Simulation summary

| Formula | Space group | Case | Theory | Remark | Result | measured |
|---|---|---|---|---|---|---|
| Rb4H2ClBr | P2/m | at 6 GPa | r2SCAN | - | lowest zone-centre optic mode frequency (negative when imaginary) 23.10 cm-1 | - |
| Ge5Si | P3m1 | ε_[0001] = +0.8%, uniaxial | GFN1-xTB (tight binding) | - | strain energy 0.527 meV per atom; uniaxial stress σ (positive in tension) 0.849 GPa | - |
| cubic BAs | F-43m | ε_[110] = -0.8%, uniaxial | PET-OMat-S (machine-learned potential) | - | strain energy 0.908 meV per atom; uniaxial stress σ (positive in tension) -2.465 GPa | - |
| K2AuI | Fm-3m | - | ωB97X | - | calculated E_g 6.84 eV | - |
| Ca2MnO3 | Immm | lattice parameters set to Ca2CuO3 values | PBEsol | - | lowest zone-centre optic mode frequency (negative when imaginary) 177.9 cm-1 | - |
| CdZn2SSe2 | Cm | - | PET-OMAD-S (machine-learned potential) | - | volume 23.0 Å³/atom | - |
| Ca2SnTe3 | Immm | - | LDA | - | formation energy -1.24 eV atom⁻¹ | - |
| MgCd2Hg2Te5 | Imm2 | - | PBEsol | without LO-TO splitting | highest optical phonon frequency at Γ 262 cm-1 | - |
| CrPt5 | P4/mmm | - | r2SCAN | - | mass density 18.94 g/cm³; mean nearest-neighbour distance 2.716 Å; unit-cell parameter a 2.769 Å; lattice constant c 11.75 Å; ⟨d_NN⟩ (Pt site, 12-fold coordination) 2.784 Å | - |
| TiNi2Si2 | I4/mmm | - | HSE06 | - | density of states within about 0.2 eV of the Fermi energy 0.513 states/eV per atom; isotropic shear modulus μ (Hill approximation) 62.30 GPa; E_Hill 167.8 GPa; second-order elastic constant C11 211.3 GPa; second-order elastic constant C12 157.4 GPa; second-order elastic constant C13 156.0 GPa | - |
| rock-salt SrSe | Fm-3m | - | LDA | - | volume 28.9 Å³/atom | volume 30.23 Å³/atom (diffraction) |
| AlSnSe3 | P-31m | - | rVV10 | - | formation energy -0.45 eV atom⁻¹ | - |
| delafossite CuAlO2 | R-3m | ε_[0001] = -2%, uniaxial | PBEsol+DMFT | - | calculated E_g 4.20 eV | - |
| MgBi4O8 | P-1 | - | r2SCAN | - | unit-cell parameter a 6.262 Å; b-axis lattice constant 6.269 Å; lattice constant c 6.450 Å; mass density 8.290 g/cm³; mean nearest-neighbour distance 2.141 Å | - |
| Cd3HgS2Te2 | R3m | - | M08-SO | - | calculated direct band gap 1.935 eV | - |
| YSF | Pnma | - | r²SCAN+D3(BJ) | - | calculated E_g 3.51 eV | - |